First-principles data

formula	symmetry	case	theory	remark	result	experiment
tetragonal titanium iridium germanide (Ti2IrGe2)	P4/mnc, no. 128	(100) facet, 9.6 Å thick layer	hybrid DFT (HSE06)	doubtful: it includes the strain energy of another functional's geometry	surface energy σ 1.58 J m-2	-
Cu2ZnGeTe4	I-4	-	TM	-	calculated energy gap between occupied and unoccupied states 0.000 eV	-
orthorhombic CuSiO3	Pmma, no. 51	substitutional Te impurity at the Cu site (Te_{Cu}), 1 of 8 replaced	hybrid DFT (HSE06)	not the ground state; doubtful	calculated maximum bandgap in the neighbourhood of the Fermi energy 0.878 eV	undoped CuSiO3 (dehydrated dioptase, R-3): band gap = 3.52 eV (powder, 300 K, UV-VIS reflectance)
cubic lithium tantalum ruthenium silicide (LiTaRuSi)	F-43m, no. 216	-	vdW-DF-cx	-	calculated E_gap 0.54 eV	-
tetragonal Sc9ZrAl2 intermetallic	P4/mmm, no. 123	-	r2SCAN+D3(BJ)-ATM+SOC	-	average DOS within approximately ±0.4 eV of the Fermi level 1.230 states/eV per atom	-
LaRuGe	P4/nmm	(100) surface, 12.9 Å film	HISS	-	average DOS within approximately ±0.2 eV of the Fermi level 0.461 states/eV per atom	-
GeS2	Fdd2	In substituting for Ge (site 1 of 2), 1 in 12	hybrid DFT (HSE06)	doubtful: it includes the strain energy of another functional's geometry	substitutional energy 1.39 eV	-
orthorhombic cesium iron chloride (CsFeCl4)	Pnma, no. 62	neutral Cl self-interstitial (Cl_{i}), 24-atom supercell, elemental reference states	r2SCAN+rVV10	doubtful: it includes the strain energy of another functional's geometry	E_f 0.24 eV	-